Computed values

| formula | space group | experiment | method | remark | result |
|---|---|---|---|---|---|
| wurtzite CdS | - | C33 93.8 GPa, C44 14.89 GPa (quoted from Bolef et al.), C66 16.3 GPa (300 K) | revPBE+D3 | - | elastic stiffness c33 89.1 GPa; elastic stiffness c44 11.9 GPa; elastic stiffness c66 12.9 GPa |
| orthorhombic K4Nb6O17 | No. 33 | - | r2SCAN | - | cohesive energy per atom 6.15 eV atom⁻¹ |
| CuSCN | Pbca | volume 16.53 Å³/atom (diffraction) | r²SCANh | - | volume per atom 16.3 Å3/atom |
| tetragonal Tl6SeI4 | No. 128 | volume 37.04 Å³/atom (diffraction) | HSEsol | - | volume per atom 36.6 Å3/atom |
| orthorhombic Ag2WO4 | No. 34 | - | revPBE+D3 | the highest polar mode's | ω_TO(Γ) 853 cm^-1 |
| chalcopyrite CuAlSe2 | I-42d | band gap 2.67 eV (295 K) | r²SCANh | - | calculated minimum direct band gap 2.24 eV |
| calcite-type NiCO3 | - | a = 4.598, c = 14.723 Å (calcite type, 299 K, X-ray diffraction) | r²SCAN+U | - | cell parameter a 4.608 angstrom; cell length c 14.694 angstrom |
| orthorhombic BaSn2S5 | No. 56 | - | optB88-vdW | - | calculated minimum direct band gap 1.44 eV |